Computed values

Compound & Space group & Case & Theory & Remark & Result & experiment \\
\hline
bismuth oxysulfide (Bi₂O₂S) & Pnnm, #58 & under an applied pressure of 6 GPa & PET-OMat-S (machine-learned potential) & - & mean atomic volume 17.0 Å3/atom & - \\
Hf3PtS2Se6 & P2/m & -0.5% uniaxial strain along [010] & PET-OMat-S+D3(BJ) (machine-learned potential) & - & mean atomic volume 22.7 Å3/atom & - \\
cobalt (Co) & Pm-3n, #223 & - & DFT-r2SCAN & - & density of states N(E) averaged over approximately E_F ± 0.2 eV 1.071 states/eV per atom; spin polarisation near the Fermi level -76.10 %; arithmetic mean of the Voigt and Reuss shear moduli 80.68 GPa; aggregate Young's modulus Y (VRH) 215.1 GPa; elastic stiffness coefficient c11 384.6 GPa; elastic stiffness coefficient c12 129.7 GPa & Co (P63/mmc): shear modulus 79 GPa; Co (α (hcp), P63/mmc): Young's modulus 210 GPa \\
Mn5Tl2Al & I4/mmm & - & DFT (LDA) & not the ground state & net spin moment 1.20 μB/atom & - \\
bismuth oxyfluoride (BiOF) & R-3m, #166 & - & DFT-PBEsol & - & arithmetic mean of the Voigt and Reuss shear moduli 36.56 GPa; aggregate Young's modulus Y (VRH) 95.46 GPa; elastic stiffness coefficient c11 152.9 GPa; elastic stiffness coefficient c12 67.76 GPa; elastic stiffness coefficient c13 54.06 GPa & - \\
Mg₂ScAs₂ & P-3m1, #164 & -3% biaxial (10-10) strain at constant perpendicular cell length & vdW-DF-cx & - & density of states N(E) averaged over approximately E_F ± 0.2 eV 0.426 states/eV per atom & - \\
SrO2 & I4/mmm & +1% uniaxial strain along [100] & DFT-HSE06 & - & calculated bandgap 4.54 eV & - \\
TiCuPd & P6/mmm & on the lattice of TiCuAu & DFT-PBEsol & - & density of states N(E) averaged over approximately E_F ± 0.4 eV 1.044 states/eV per atom & - \\
MnFe₃Pd₃Ni & Pmm2, #25 & - & DFT-r2SCAN & - & distance from Ni to its farthest first-shell neighbor 2.740 angstrom & - \\
KRuO₃ & R-3, #148 & +4.5% biaxial (0001) strain at constant perpendicular cell length & DFT-r2SCAN & - & calculated bandgap 0.00 eV & - \\
ZrVS₃Se & Pm, #6 & uniaxial strain ∥ [010]: -0.75% & HISS & doubtful: the run may have ended in a false, metastable or unconverged electronic or spin state & largest atomic spin magnetic moment 1.712 Bohr magnetons & - \\
vanadium monoselenide (VSe) & P6₃/mmc, #194 & uniaxially strained by +2.4% along [1-100], zero transverse strain & DFT-HSE06 & not the ground state; doubtful & calculated bandgap 1.23 eV & - \\
Ni₂Cu₄Al₉ & P-3m1, #164 & - & PET-OMat-S (machine-learned potential) & - & arithmetic mean of the Voigt and Reuss shear moduli 65.15 GPa; aggregate Young's modulus Y (VRH) 164.2 GPa; elastic stiffness coefficient c11 202.0 GPa; elastic stiffness coefficient c12 83.33 GPa; elastic stiffness coefficient c13 51.35 GPa; elastic stiffness coefficient c33 250.0 GPa & - \\
Hf₂Mo₂TiO₁₀ & R3m, #160 & - & DFT-PBEsol & - & net spin moment 0.27 μB/atom & - \\
C₇H₅Br₂NO₂ & P-1, #2 & under an applied pressure of 3 GPa & rVV10 & doubtful & hole conductivity effective mass (directional harmonic mean) 2.697 m_0 & - \\
Li2O & I41/amd & - & RPA@r2SCAN & - & ΔH_f -1.68 eV/atom & Li2O (fluorite type, Fm-3m): formation enthalpy -142.4 kcal/mol (298 K) \\
TaCoSn & P-62m, #189 & - & DFT-r2SCAN & - & ΔH_f 0.06 eV/atom & - \\
Ga₆NP₄As & P3m1, #156 & - & DFT-r2SCAN & - & mean atomic volume 19.1 Å3/atom & - \\
TaNbO4 & Pmn21 & - & DFT (LDA) & doubtful: it includes the strain energy of another functional's geometry & ΔH_f -2.94 eV/atom & - \\
aluminum phosphide (AlP) & P6₃/mmc, #194 & - & WC & - & mean atomic volume 19.5 Å3/atom & - \\
Rb2Li2ZrS4 & P2 & C222 order with 100% unlike pairs & MACE-MPA-0 (machine-learned potential) & - & mean atomic volume 28.7 Å3/atom & - \\
TaTi4W5 & P4/mmm & - & EAM (force field) & - & elastic stiffness coefficient c44 123.8 GPa; Voigt-Reuss-Hill Poisson ratio ν_VRH 0.310; longitudinal sound speed in the polycrystalline material 5.302 km/s; transverse sound velocity v_t of the polycrystalline aggregate 2.782 km/s; Θ_D (elastic) 362.9 K & - \\
V₈Re & I4/mmm, #139 & - & PET-OMat-S (machine-learned potential) & - & mean atomic volume 13.6 Å3/atom & - \\
Mn₂Ir & C2/m, #12 & - & v2-sregTM & - & density of states N(E) averaged over approximately E_F ± 0.2 eV 0.989 states/eV per atom & - \\
AgGe₂P₃ & Cc, #9 & - & DFT-r2SCAN & - & mean atomic volume 20.8 Å3/atom & - \\
BaSrRhSi & R3m, #160 & - & LAK & - & density of states N(E) averaged over approximately E_F ± 0.2 eV 0.886 states/eV per atom & - \\
Ba₂Mg₄Ni₂ZnCd & P4mm, #99 & lattice fixed to that of Ba₂Mg₄Au₂ZnCd & AM05 & doubtful & density of states N(E) averaged over approximately E_F ± 0.4 eV 0.706 states/eV per atom & - \\
Bi₂Se₂Te & R3m, #160 & ε_biax = +1% in the (0001) plane & evGW0@r2SCAN & - & calculated bandgap 0.70 eV & unstrained Bi2Se2Te (alloy, R-3m): band gap 0.25 eV (ARPES at 10-80 K) \\
Hf₂TiGe₂ & P4/mbm, #127 & - & DFT-PBEsol & without LO-TO splitting & ω_max(Γ) 274 cm⁻¹ & - \\
In₃Ga₂As₅ & C2, #5 & - & PET-OMat-S (machine-learned potential) & - & mean atomic volume 27.2 Å3/atom & - \\
Rb2MnFeC6N6 & Fm-3m & -0.5% uniaxial strain along [111] & AM05 & - & calculated bandgap 0.00 eV & - \\
hydrogen bromide phase III & - & - & GW (G0W0@PBE) & - & calculated bandgap 7.16 eV & - \\